First-principles data

Task: estimate the PBE result for a (001) thin film of elemental iron (thickness ≈ 13 Å, Ta substituted for the outermost Fe).
Answer: D(E) averaged from about 0.2 eV below to about 0.2 eV above E$_{F}$ 1.030 states/eV per atom, spin polarisation in the vicinity of the Fermi level 17.43 % and maximum local spin moment 2.343 μB

Task: estimate the PBEsol result for triclinic HgMgSi$_{2}$S$_{5}$O [#1].
Answer: hole conductivity effective mass (directional harmonic mean) 0.697 m0 and enthalpy of mixing ΔH$_{mix}$ from the R3 end members MgHgSi$_{2}$O$_{6}$ and MgHgSi$_{2}$S$_{6}$ 85.25 meV per atom

Task: estimate the r2SCAN result for $\mathrm{Ga_{Si}}$ in orthorhombic TaIrSi (tantalum iridium silicide) [#62] (12.5% Ga-doped).
Answer: D(E) averaged from about 0.4 eV below to about 0.4 eV above E$_{F}$ 0.311 states/eV per atom

Q: What does PBE+U give for $\mathrm{Ni_{Zn}}$ (site 1 of 3) in orthorhombic ordered Mg$_{0.375}$Zn$_{0.625}$O [#38] (20% Ni-doped)?
A: The net spin magnetization integrated over the cell is 2 μB and the maximum local spin moment is 1.790 μB.

Q: What does PBE give for $\mathrm{As_{Te}}$ in tetragonal KLiTe (potassium lithium telluride) [#129] (-1% (001) epitaxial strain, dopant fraction 1/8)?
A: The substitution energy is 2.42 eV.

When WTe2 (Pmn21) is measured, the formation enthalpy is -38 kJ/mol, or -0.131 eV/atom (single crystal, 298.15 K, fluorine combustion calorimetry).
Q: What does LDA give for WTe2 [Pmn21] (remark: doubtful: it includes the strain energy of another functional's geometry)?
A: The formation energy from the elements is -0.12 eV per atom.

Q: What does PBE give for the (110) surface of TiVGe2Si2 [F222] (8.4 Å film)?
A: The calculated VBM–CBM gap is 0.00 eV.

Task: estimate the PBE result for $\mathrm{As_{Si}}$ in B27 titanium monosilicide (1 out of 16).
Answer: D(E) averaged from about 0.4 eV below to about 0.4 eV above E$_{F}$ 0.430 states/eV per atom

Q: What does PBE give for a neutral Ti vacancy (site 2 of 2) in HfTi3O8 [Immm] (36-atom cell) (remark: doubtful: the moment doesn't fit the electron count, so bands are partly filled on this k-mesh)?
A: The net spin magnetization integrated over the cell is 3.778 μB and the maximum local spin moment is 0.754 μB.

When AgCuS (Cmcm) is measured, a = 4.06, b = 6.66, c = 7.99 Å (diffraction, on the paper's own axes) and the density is 6.33 g/cm³ (stromeyerite, calculated from X-ray cell).
Q: What does PBEsol give for AgCuS [Cmcm]?
A: The unit-cell parameter a is 3.907 Å, the unit-cell edge length b is 6.724 Å, the cell parameter along the c axis is 8.046 Å, the crystal density is 6.395 g/cm^3, the mean nearest-neighbor separation is 2.297 Å and the min. internuclear distance is 2.241 Å.

Task: estimate the PBE+D3(BJ) result for In substituting for W in NbWSe2Te2 [P-6m2] (1 in 4).
Answer: D(E) averaged from about 0.4 eV below to about 0.4 eV above E$_{F}$ 0.630 states/eV per atom

Task: estimate the HSE06@PBE result for orthorhombic ordered Ge$_{0.5}$Si$_{0.5}$O$_{2}$(100) [#31] (4.2 Å thick layer).
Answer: calculated VBM–CBM gap 1.94 eV